formula & space group & system & measured & method & remark & result \\
\hline
hexagonal ordered W$_{0.5}$Mo$_{0.5}$Se$_2$ & P$\bar{6}$m2 & ε$_{biax}$ = +1.2% in the (0001) plane & W0.5Mo0.5Se2 (monolayer, P63/mmc): optical gap 1.57 eV (monolayer, 300 K, photoluminescence) & r2SCAN+rVV10 & - & calculated band-gap energy 0.88 eV \\
rhombohedral ordered Zr$_{0.5}$Ti$_{0.5}$O$_2$ & R$\bar{3}$m & - & Zr0.5Ti0.5O2 (alloy, Pbcn): band gap 3.65 eV (diffuse reflectance at room temperature) & PBE & - & calculated E$_g$ (direct) 1.827 eV \\
trigonal ordered Hg$_{0.5}$Cd$_{0.5}$S$_{0.5}$Te$_{0.5}$ & P3m1 & +0.75% axial strain in the [11$\bar{2}$0] direction & - & HSE03 & doubtful: the step to a band edge, which was taken from another method's bands, may not hold here & calculated E$_g$ (direct) 0.174 eV \\
tetragonal ordered W$_{0.75}$Mo$_{0.25}$O$_3$ & I4mm & ε$_{biax}$ = +1.5% in the (100) plane & - & HSE06@PBE & - & calculated E$_g$ (direct) 1.963 eV \\
hexagonal PdSe & P6$_3$/mmc & - & PdSe (P42/mbc): volume 19.50 Å³/atom (153 K, diffraction) & PET-OMAD-S (machine-learned potential) & - & volume per atom 17.8 Å^3/atom \\
tetragonal ZrNbC$_2$ & P4/nmm & - & - & r2SCAN & doubtful: it includes the strain energy of another functional's geometry & formation enthalpy -0.87 eV per atom \\
LuPb2NbO6 & P4/mmm & - & - & revPBE & doubtful: it includes the strain energy of another functional's geometry & formation enthalpy -2.18 eV per atom \\
rhombohedral ordered In$_{0.75}$Ga$_{0.25}$As & R3m & - & - & PET-OMAD-S (machine-learned potential) & - & volume per atom 26.9 Å^3/atom \\